Computed values

With DD-RSH-CAM, we obtain for substitutional S on the O site (site 6 of 6) in SrO6Br2 (Cc) (1 in 24) a computed widest gap near the Fermi level of 6.275 eV and a computed gap between filled and empty levels of 6.275 eV.
Calculations on a VPt(1 1 0) slab (P4/mmm) (9.4 Å film) with HSE yield a work function of 4.64 eV.
With BEEF-vdW, we obtain for a neutral W vacancy in WCo2Pt (I-4m2) (36-atom cell, from the pure elements) (remark: doubtful: it includes the strain energy of another functional's geometry) a formation energy of 1.67 eV.
Calculations on the (101) surface of Ta4Pt5Zn (P4/mmm) (8.3 Å film) with r2SCAN+SOC yield a work function of 4.54 eV.
With HSE, we obtain for a Fe3CoNi(1 1 0) slab (P4mm) (3.5 Å film) a work function of 4.23 eV.
With rVV10, we obtain for Ge2BiGaTe5 (R3m) a density of states within about 0.4 eV of the Fermi level of 0.404 states/eV per atom.
Calculations on substitutional C on the N site (site 1 of 4) in GaAl4BN6 (P3) (1 in 18) with GAM yield a substitution energy of 4.42 eV.
With HSE, we obtain for the (11-20) surface of Cd3HgS2Se2 (R3m) (10.5 Å film) an ionization energy of 6.25 eV.
Calculations on substitutional Ni on the Si site in xifengite (Fe5Si3) (1 in 12) with MS-PBEl yield a density of states within about 0.4 eV of the Fermi level of 0.567 states/eV per atom, a spin polarisation near the Fermi level of -44.33 %, a net spin moment of the cell of 39.15 μB and a largest spin moment on one atom of 2.712 μB.
With r2SCAN+D3(BJ), we obtain for an atomically thin sheet of Mg2SeI2 (R-3m) (1 layer) an electron affinity of 3.22 eV.
Calculations on an Au3Ag8(1 0 0) slab (C2/m) (13.1 Å film) with HSE yield a density of states within about 0.2 eV of the Fermi level of 0.246 states/eV per atom.
Calculations on Y3PdAl5 (P-62m) with GGA-PBEsol yield a density of states within about 0.2 eV of the Fermi level of 0.319 states/eV per atom, a shear modulus (Hill average) of 62.53 GPa, a Young's modulus (Hill average) of 152.2 GPa, an elastic constant C11 of 158.2 GPa, an elastic constant C12 of 52.22 GPa and an elastic constant C13 of 58.50 GPa.
Calculations on a Li2TlAsI6(10-10) slab (R-3) (8.3 Å film) with MS0 yield a computed band gap of 1.64 eV.
With r²SCAN, we obtain for a (110) film of Y5PdTe4 (about 13 Å thick (on the ordered crystal's own axes), with Se for the outermost Te) a work function of 3.05 eV.
With MGGAC, we obtain for a (11-20)-oriented slab of FrCrSe2 (about 8 Å thick (on the ordered crystal's own axes), with Cs for the outermost Fr) a largest spin moment on one atom of 3.228 μB.
Calculations on V5S4 (I4/m) with GGA-PBEsol yield a volume of 13.6 Å³/atom. As measured, it has a volume of 14.47 Å³/atom (diffraction).
With HSE, we obtain for substitutional Sb on the Ge site in Mg4Ir2GeSi (P-6m2) (1 in 4) (remark: doubtful: it includes the strain energy of another functional's geometry) a substitution energy of 0.49 eV.
With HSE, we obtain for substitutional N on the O site (site 1 of 2) in Na5NpO6 (C2/m) (1 in 18) (remark: doubtful) a computed widest gap near the Fermi level of 1.613 eV.
With GGA-PBEsol, we obtain for substitutional Br on the B site (3-fold site) in Ta3B4 (Immm) (1 in 20) a substitution energy of 10.39 eV.
Calculations on an atomically thin sheet of Sc4C2F3 (P-3m1) (1 layer) with rVV10 yield a work function of 4.01 eV.
Calculations on a neutral Ge-on-I antisite defect (site 1 of 2) in Sr4GeTeI2 (P2/m) (32-atom cell) with r²SCAN (remark: doubtful: the moment doesn't fit the electron count, so bands are partly filled on this k-mesh) yield a net spin moment of the cell of 2 μB and a largest spin moment on one atom of 0.683 μB.
Calculations on Pd3PtZnCd (I4/mmm) with HSEsol yield a density of states within about 0.4 eV of the Fermi level of 0.405 states/eV per atom.
Calculations on a CaSc4Zn5(1 0 1) slab (P4/mmm) (9.9 Å film) with GGA-PBEsol yield a density of states within about 0.2 eV of the Fermi level of 1.077 states/eV per atom.
With GFN1-xTB (tight binding), we obtain for substitutional O on the C site in Ge2Si5C (Amm2) (1 in 4) a density of states within about 0.4 eV of the Fermi level of 0.265 states/eV per atom.
With r2SCAN-L, we obtain for SnPb3Se4 (Cm) (remark: doubtful: it includes the strain energy of another functional's geometry) an energy of mixing from SnSe and PbSe in the Pnma structure of 15.47 meV/atom.
With GGA-PBEsol, we obtain for NaBaIrH6 (F-43m) a computed widest gap near the Fermi level of 3.109 eV and a computed gap between filled and empty levels of 3.109 eV.
With r²SCAN, we obtain for ScAuIn (P-62m) a volume of 20.4 Å³/atom.
Calculations on substitutional Hg on the Al site (site 1 of 2) in CuAl3 (I4/mmm) (1 in 24) with r²SCAN yield a lattice constant a of 3.906 Å, a lattice constant c of 7.814 Å, a mean distance from the doped site to its 12 nearest neighbours of 2.826 Å and a change in volume per atom of 1.303 %.
Calculations on a BaAg2GaSn(1 0 0) slab (P4/nmm) (11.8 Å film) with r²SCAN yield a computed band gap of 0.00 eV.
Calculations on Ba2InTe4 (P21/m) with HSE yield a computed band gap of 0.00 eV.
Calculations on HfTa2Al2 (P4/mbm) with MACE-MPA-0 (machine-learned potential) yield a formation energy of -0.22 eV/atom.
With MACE-MPA-0 (machine-learned potential), we obtain for CoAg2Ni6Cu6 (Fmm2) a volume of 12.3 Å³/atom.